First-principles data

rhombohedral Ba₃Al₃SiGe₂ (R32, No. 155), (0001) biaxial strain, ε = +3% | PBE | volume per atom: 29.7 Å³ per atom
trigonal TiPbCSn (P3m1, No. 156), at p = 1 GPa | PBEsol | near-Fermi-level density of states (DOS, window half-width ≈ 0.2 eV): 0.771 states/eV per atom | spin polarisation in the vicinity of the Fermi level: -9.20 % | maximum spin magnetic moment on a single atom: 0.853 μB
trigonal Sr₂PbMnO₆ (P3̄m1, No. 164) | mBJ (remark: not the ground state) | maximum spin magnetic moment on a single atom: 2.702 μB
hexagonal ordered Ta₀.₅Nb₀.₅C (P6̄m2, No. 187), (0001) biaxial strain, ε = +0.8% | PBE | near-Fermi-level density of states (DOS, window half-width ≈ 0.2 eV): 0.439 states/eV per atom | average Fermi velocity: 6.161 10⁵ m/s | E_strained − E_unstrained: 2.874 meV atom⁻¹ | avg. in-plane stress (+ = tension): 4.210 GPa
cubic Sr₂GaSbO₆ (Fm3̄m, No. 225) | GW (G0W0 from PBE) | calculated lowest direct bandgap: 2.697 eV
rock-salt InN (Fm-3m) | r2SCAN (remark: doubtful; without LO-TO splitting) | highest optical phonon frequency at Γ: 288 cm^-1; vs measured: InN (F-43m): highest zone-centre phonon 457 cm⁻¹ (film, Raman scattering)
monoclinic Na₂CaSnO₄ (C2/m, No. 12), (010) biaxial strain, ε = +1.6% | PET-OMAD-S (machine-learned potential) | E_strained − E_unstrained: 3.261 meV atom⁻¹ | avg. in-plane stress (+ = tension): 2.508 GPa
trigonal ordered InTe₀.₂₅Se₀.₂₅S₀.₅ (P3m1, No. 156) | PBE+D3 (remark: doubtful: the gap is so narrow that the bands may be inverted) | directionally averaged hole effective mass (harmonic mean): 0.329 mₑ
orthorhombic HgCd₂S₂Se (Imm2, No. 44), with the lattice vectors of HgZn₂S₂Se | PBEsol | me*: 0.06 mₑ
orthorhombic RuRhCo₂Al₄ (Pmm2, No. 25), under uniaxial strain of +0.8% in the [010] direction | PBEsol | d_max from Rh to its first coordination shell: 2.976 Å | average transverse strain: -0.191 %
cubic BeSc₃PS₄ (P4̄3m, No. 215) | PET-OMat-S (machine-learned potential) | bulk elastic modulus: 76 GPa
monoclinic ordered Hf₀.₂₅Ti₀.₇₅O₂ (Cm, No. 8), (100) biaxial strain, ε = -2% | GFN1-xTB (tight binding) | calculated energy band gap: 1.82 eV
orthorhombic In₂AlPSb₂ (Imm2, No. 44) | PET-OMAD-S (machine-learned potential) | volume per atom: 29.3 Å³ per atom
tetragonal Zr₂CN (P4/mmm, No. 123), +3.6% shear deformation between [110] and [001] | r2SCAN | near-Fermi-level density of states (DOS, window half-width ≈ 0.4 eV): 0.249 states/eV per atom | E_strained − E_unstrained: 8.470 meV atom⁻¹ | τ: 5.949 GPa
orthorhombic Ta₂CrN₃ (Immm, No. 71) | r²SCAN+rVV10 | near-Fermi-level density of states (DOS, window half-width ≈ 0.2 eV): 0.419 states/eV per atom | spin polarisation in the vicinity of the Fermi level: 34.83 % | maximum spin magnetic moment on a single atom: 2.932 μB
rutile VO₂, (110) biaxial strain, ε = +1.2% | PET-OMat-S (machine-learned potential) (remark: doubtful: it relaxed to a cell whose proportions differ from the given one's by over 8%) | volume per atom: 10.5 Å³ per atom; vs measured: unstrained VO2 (P42/mnm): volume 9.77 Å³/atom (diffraction)